Computed values

| Formula | Space group | System | Functional | Remark | Result | measured |
|---|---|---|---|---|---|---|
| BaNiAuP | P4/nmm | - | GAM | - | mean density of states in a window of roughly ±0.2 eV centred on E_F 0.676 states/eV per atom | - |
| Lu2ZrO5 | - | (001) film, about 11 Å thick (on the ordered crystal's own axes), with Y for the outermost Lu | vdW-DF2 | - | electron affinity χ 1.42 eV | - |
| Cs4RuO4 | C2/m | - | HISS | - | magnetic moment 0.22 μB/atom | - |
| Li2BaSrSb2 | P-3m1 | (11-20) surface, 9.7 Å film | DFT-PBEsol | - | calculated band gap 0.99 eV | - |
| Ta5Mo4Ni | P4/mmm | - | DFT-PBEsol | - | mean density of states in a window of roughly ±0.2 eV centred on E_F 0.782 states/eV per atom | - |
| SrSiAs2 | I-42d | (110) surface, 12.6 Å film | DFT-HSE06 | - | mean distance to the closest neighbouring atom 2.500 Å; slab thickness d between the centres of the outermost atoms 11.30 Å; smallest interatomic separation 2.201 Å | - |
| Ca6Ge2O | P21/c | S substituting for O, 1 in 4 | DFT-r2SCAN | - | unit cell dimension a 6.815 Å; unit-cell edge length b 7.204 Å; c-axis length 11.86 Å; avg. dopant–NN distance (6 neighbors) 2.694 Å; relative change in mean atomic volume 5.781 % | - |
| MnLaNP | P4/nmm | - | DFT-HSE06 | - | mean density of states in a window of roughly ±0.4 eV centred on E_F 0.102 states/eV per atom; spin polarisation near the Fermi level 19.88 %; maximum local spin moment 2.101 μB | - |
| Ti7C3N4 | R-3m | Zr substituting for Ti (site 2 of 4), 14.3% Zr | AM05 | - | mean density of states in a window of roughly ±0.4 eV centred on E_F 0.327 states/eV per atom | - |
| SrAu3Ag2 | P6/mmm | - | DFT-r2SCAN | - | mean density of states in a window of roughly ±0.4 eV centred on E_F 0.372 states/eV per atom | - |
| ordered GaP0.5Sb0.5 | P1 | Al incorporated on the Ga sublattice (site 4 of 6), 1 in every 12 substituted | DFT-HSE06 | doubtful: it includes the strain energy of another functional's geometry | ΔE_sub -0.24 eV | - |
| åkermanite (dicalcium magnesium disilicate) | - | Cu incorporated on the Mg sublattice, 1 in every 4 substituted | DFT-HSE06 | - | unit cell dimension a 7.862 Å; c-axis length 4.990 Å; avg. dopant–NN distance (4 neighbors) 1.908 Å; relative change in mean atomic volume 0.384 % | - |
| HgCd6Te7 | P1 | Bi incorporated on the Te sublattice (site 1 of 7), 1 in every 14 substituted | DFT-r2SCAN | - | unit cell dimension a 4.593 Å; unit-cell edge length b 8.046 Å; c-axis length 14.08 Å; avg. dopant–NN distance (4 neighbors) 2.858 Å; relative change in mean atomic volume 0.338 % | - |
| barium disilicide (BaSi2) | P6/mmm | - | rVV10 | - | mean density of states in a window of roughly ±0.4 eV centred on E_F 0.567 states/eV per atom | - |
| CeSbTe | P4/nmm | - | SevenNet-0 (machine-learned potential) | - | atomic volume 29.8 A^3/atom | CeSbTe (Pnma): volume = 30.15 Å³/atom (diffraction) |
| ZnAu4Ge | Fddd | neutral Ge on the Zn site, 36-atom simulation cell, with respect to the elemental phases | DFT-HSE06 | doubtful: it includes the strain energy of another functional's geometry | defect formation enthalpy ΔH_f 0.65 eV | - |
| wurtzite-kesterite copper zinc silicon sulfide | - | Pb incorporated on the Cu sublattice (site 2 of 2), 1 in every 8 substituted | DFT-r2SCAN | - | calculated largest E_g near the Fermi energy 1.313 eV; calculated energy separation between the highest filled and lowest empty states 0.000 eV | undoped Cu2ZnSiS4 (orthorhombic, wurtzite-derived, Pmn21): band gap = 3.25 eV |
| ordered YSc3Sb1.5As2.5 | Imm2 | - | DFT-PBEsol | - | heat of formation -1.22 eV/atom | - |
| wolframite InTaO4 | P2/c | Hg substituting for In, 1 in 8 | r²SCANh | - | calculated largest E_g near the Fermi energy 3.594 eV; calculated energy separation between the highest filled and lowest empty states 0.919 eV; total magnetization of the cell 1 μB; maximum local spin moment 0.253 μB | - |
| Cd6Zn2Se5Te3 | P3m1 | Sb substituting for Se (site 2 of 5), 1 in 15 | mBEEF | doubtful: the moment doesn't fit the electron count, so bands are partly filled on this k-mesh | total magnetization of the cell 0.555 μB; maximum local spin moment 0.085 μB | - |
| PtCuZn3Sn2 | P63/mmc | Mg substituting for Sn, 1 in 12 | DFT (LDA) | doubtful: it includes the strain energy of another functional's geometry | ΔE_sub -0.63 eV | - |
| SrCu2B2O6 | I4/mcm | neutral F interstitial, 44-atom cell | PBEsol+DMFT | not the ground state | largest persistent d-electron local moment in the paramagnet 0.948 μB; highest instantaneous on-site magnetic moment of the d electrons 0.982 μB | - |
| magnesium telluride (MgTe) | P42/mnm | - | WC+SOC | - | calculated band gap 2.07 eV | MgTe (phase not stated): band gap = 3.5 eV (approximate value) |
| TaTl3S3Se | R3m | In incorporated on the Tl sublattice, 1 in every 12 substituted | DFT-HSE06 | - | unit cell dimension a 10.99 Å; c-axis length 7.023 Å; relative change in mean atomic volume 0.311 % | - |